Simulation summary

With GGA-PBEsol, we obtain for Sc4Ag3Ga (P4/mmm) a volume of 19 Å³ per atom.

Calculations on MgHfAl₄ (F4̄3m) with r²SCAN yield a formation energy from the elements of -0.2 eV per atom.

With HSE, we obtain for Sr₂Ti₃O₈ (Cmmm) a calculated smallest valence-to-conduction band separation at the same k-point of 3.43 eV, a calculated fundamental gap including spin–orbit effects of 3.04 eV, a density ρ of 4.94 g/cm3 and an energy relative to competing phases of 49 meV per atom.

With r²SCAN, we obtain for VPd₃ (111) (Pm3̄m) an E_surf of 1.6 J/m^2.

With r²SCAN, we obtain for Cu₂GaAlTe₄ (I4̄) (gap: HSE06, wavelength: 1550, thickness: 500) a calculated E_P at the smallest direct gap of 2.48 eV.

With r²SCAN, we obtain for a (100) slab of Bi₂O₂(SO₃) (P1) an E_surf of 0.5 J/m^2.

Calculations on MgCd₂S₃ (Cmc2₁) with AMSET without the carriers' screening of phonons (r2SCAN's bands fitted to HSE06's, with spin-orbit coupling) yield an n-type carrier mobility at 600 K computed with AMSET of 52 cm²/(V s), an AMSET power factor at 600 K and optimal electron doping of 3.1 μW/(cm K²), an n-type Seebeck coefficient S (10¹⁹ cm⁻³, 600 K, AMSET) of -202 uV/K, a peak dimensionless figure of merit for electron carriers at 600 K with an assumed phonon thermal conductivity κ_ph of 0.16, a μ_e (AMSET, 600 K, second-best axis) of 53 cm²/(V s) and a Fröhlich scattering rate for electrons in the pristine material at 600 K of 132.1 per ps.

With r²SCAN, we obtain for InGa₇N₈ (Cm) a formation energy from the elements of -0.6 eV per atom.

With Boltzmann equation in r2SCAN, we obtain for tetragonal zircon bismuth vanadium tetraoxide (I4₁/amd) a relative coherence contribution to the lattice thermal conductivity at 300 K (r2SCAN) of 23.45 %, a max-to-min anisotropy ratio of the phonon thermal conductivity at 300 K from r²SCAN BTE calculations of 1.58, a κ_lat along the lowest-conductivity axis (T = 300 K, BTE, r²SCAN) of 1.57 W m⁻¹ K⁻¹, a mode-averaged phonon linewidth normalized by frequency at 300 K with the r2SCAN meta-GGA of 6.4 % and a Tr(κ_L)/3 at 300 K from DFT (r2SCAN) and the Boltzmann transport equation of 1.88 W m⁻¹ K⁻¹. As measured, BiVO4 (C2/c) has a thermal conductivity of 1.74 W/(m K) (polycrystal, 96% dense, 295 K, laser flash diffusivity with DSC heat capacity).

With r²SCAN, we obtain for kappa-aluminum(III) oxide a magnetic moment of 0.0 Bohr magnetons per atom.

With r²SCAN, we obtain for Ge₃As₂O₉ (P6₃/m) a density ρ of 4.02 g/cm3, an energy relative to competing phases of 54 meV per atom and an E_coh of 4.63 eV per atom.

Calculations on Fe10GaB3 (Fm-3m) with r²SCAN yield a volume of 11 Å³ per atom.